First-principles data

According to MS-B86bl, HfSe (I41md) has a V/N of 19.1 Å³ per atom. At the EV93 level, Sr2GaPO6 (Fm-3m) shows a me* of 0.25 m_e. At the MACE-MPA-0 (machine-learned potential) level, TiPdZn2 (Pmmn) shows a V/N of 14.9 Å³ per atom. In the lab, unstrained SrTa2O6 (Pnma) shows a band gap of 4.4 eV (powder, diffuse-reflection absorption spectroscopy). According to Hartree-Fock, SrTa2O6 (C2/m) (+3.6% shear strain between [100] and [010]) has a calculated E_gap of 14.49 eV. At the r²SCAN+rVV10 level, Ca2PdNiZn (Imm2) (at 10 GPa) shows a near-Fermi-level density of states (DOS, window half-width ≈ 0.2 eV) of 0.430 states/eV per atom. At the PET-MAD-S 1.6 (machine-learned potential) level, BeZnTe2 (I-42d) shows an enthalpy of formation of -0.54 eV per atom. According to HSE06+D3(BJ), BrF5 (Cmc21) (at 4.5 GPa) has a wavenumber of the lowest-lying optical phonon at the Brillouin zone centre (negative if imaginary) of -53.11 cm-1. According to MACE-MPA-0 (machine-learned potential), CaLaPdAu (F-43m) has a GH of 18.78 GPa, a Young's modulus E in the Hill approximation of 50.72 GPa, an elastic stiffness c11 of 90.96 GPa, an elastic stiffness c12 of 39.37 GPa, an elastic stiffness c44 of 15.15 GPa and a polycrystalline Poisson's ratio ν (Hill average) of 0.351. According to TASK, NaInSnO4 (I-4) (remark: doubtful) has a hole effective mass (harmonic mean over directions) of 2.900 m_e. According to DFT-PBEsol, SrPbWO6 (P312) has a me* of 0.46 m_e. According to MACE-MPA-0 (machine-learned potential), HfRh2Pt (P4/mmm) has an elastic stiffness c44 of 147.9 GPa, a polycrystalline Poisson's ratio ν (Hill average) of 0.285, a polycrystalline longitudinal sound velocity of 4.938 km s⁻¹, a transverse elastic wave velocity in the polycrystal of 2.709 km s⁻¹ and a Debye temperature from elastic wave velocities of 358.6 K. At the B3LYP level, PbB2GeO6 (R-3) (on the lattice of CaB2GeO6) shows a wavenumber of the lowest-lying optical phonon at the Brillouin zone centre (negative if imaginary) of 112.1 cm-1. At the DFT-r2SCAN level, phi-AgIn2 (I4/mcm) shows a ρab (phonon-limited, 300 K) of 13.07 μΩ·cm, a 300 K lattice-scattering resistivity along c of 15.48 μΩ·cm, an electron-phonon coupling strength λ of 0.823 and an electron MFP at 300 K of 7.625 nm. At the SevenNet-0+D3(BJ) (machine-learned potential) level, laitakarite (Bi4Se3) (+2% biaxial strain in the (0001) plane) shows a wavenumber of the lowest-lying optical phonon at the Brillouin zone centre (negative if imaginary) of 33.31 cm-1. According to HSE06+D3(BJ), TiSeTe (P-3m1) has a V/N of 22.2 Å³ per atom. At the DFT-r2SCAN level, CuCNS (P63mc) (+0.5% biaxial strain in the (10-10) plane) shows a wavenumber of the lowest-lying optical phonon at the Brillouin zone centre (negative if imaginary) of 29.09 cm-1, an average high-frequency dielectric constant of 4.577 and a directionally averaged long-wavelength refractive index of 2.139.